{"formula": "sodium trititanate", "sg": "P2₁/m", "experiment": "formation enthalpy -3489.5 kJ/mol (298 K)", "xc": "r²SCANh", "formation energy [eV/atom]": -3.05}
{"formula": "Gd3Pd4", "sg": "R-3", "experiment": "formation enthalpy -0.9172 eV/atom (powder, direct synthesis calorimetry)", "xc": "r2SCAN", "formation energy [eV/atom]": -0.86}
{"formula": "Ta₅Se₄", "sg": "I4/m", "xc": "r2SCAN", "formation energy [eV/atom]": -0.55}
{"formula": "NaYMgMoO6", "sg": "P21", "xc": "r2SCAN", "formation energy [eV/atom]": -2.81}
{"formula": "chromium(III) telluride", "sg": "P3̄1c", "xc": "r2SCAN", "formation energy [eV/atom]": -0.46}
{"formula": "ZnNd₄Se₃", "sg": "I4/mmm", "xc": "r2SCAN", "formation energy [eV/atom]": -1.70}
{"formula": "GaLaGeH", "sg": "P3m1", "xc": "r²SCAN+rVV10", "formation energy [eV/atom]": -0.65}
{"formula": "Sr3Pd2Zn2P4", "sg": "P-3m1", "xc": "r2SCAN", "formation energy [eV/atom]": -0.99}
{"formula": "Ti₆ZnN₄", "sg": "Cmcm", "xc": "r2SCAN", "formation energy [eV/atom]": -1.53}
{"formula": "MoSi2-type FeAl2", "sg": "I4/mmm", "experiment": "FeAl2 (P-1): formation enthalpy -18.9 kcal/mol, or -0.273 eV/atom (298 K)", "xc": "r2SCAN", "formation energy [eV/atom]": -0.26}
{"formula": "Mg2SeS", "sg": "P-4m2", "xc": "r2SCAN", "formation energy [eV/atom]": -1.55}
{"formula": "Rh₂Ca", "sg": "Fd3̄m", "xc": "r2SCAN", "formation energy [eV/atom]": -0.45}
{"formula": "Bi₂PdNiSr", "sg": "P4/nmm", "xc": "r²SCAN+rVV10", "formation energy [eV/atom]": -0.49}
{"formula": "AlTi₅Sb₂", "sg": "I4/mcm", "xc": "r2SCAN", "formation energy [eV/atom]": -0.57}
{"formula": "IrTaO4", "sg": "I41md", "xc": "r2SCAN", "formation energy [eV/atom]": -2.06}
{"formula": "Al₃ScN₄", "sg": "Cm", "xc": "r2SCAN", "formation energy [eV/atom]": -1.61}